According to HSE06, Gd$_2$MgSiO$_6$ [P2$_1$/c, monoclinic] has a calculated band gap of 6.92 eV.
At the HSE06 level, Tl2BiInS4 [C2/m] shows a calculated band gap of 1.34 eV.
At the HSE06 level, luzonite-type In$_{0.25}$Ga$_{0.75}$N shows a calculated band gap of 2.19 eV. In the lab, In0.25Ga0.75N (alloy, wurtzite, P63mc) shows a band gap of 2.71 eV (film, spectroscopic ellipsometry).
According to HSE06, MgSi$_{10}$C$_{10}$ [P3m1, trigonal] has a calculated band gap of 1.91 eV.
According to HSE06, SiTe2 [Ibam] has a calculated band gap of 1.47 eV.
According to r²SCAN+rVV10, Cs$_4$Ta$_2$S$_{11}$ [Pca2$_1$, orthorhombic] has a calculated band gap of 1.98 eV.
At the HSE06 level, bismuth niobate [C2/c, monoclinic] shows a calculated band gap of 3.66 eV. Experimentally, BiNbO4 (phase not stated) has a band gap of 2.6 eV.
According to HSE06, Tm$_3$Au$_3$Sb$_4$ [I$\bar{4}$3d, cubic] (remark: 4f levels left out) has a calculated band gap of 0.97 eV.
At the r²SCAN level, LiC [Cmcm, orthorhombic] shows a calculated band gap of 0.00 eV.
At the r²SCAN level, Ti$_7$Ta$_4$N$_{12}$ [C2/m, monoclinic] shows a calculated band gap of 0.00 eV.
At the r²SCAN level, Ba4Bi3SiO12 [R-3] shows a calculated band gap of 0.00 eV.
At the HSE06 level, Na$_2$ZnPbSn$_4$ [P1, triclinic] shows a calculated band gap of 0.53 eV.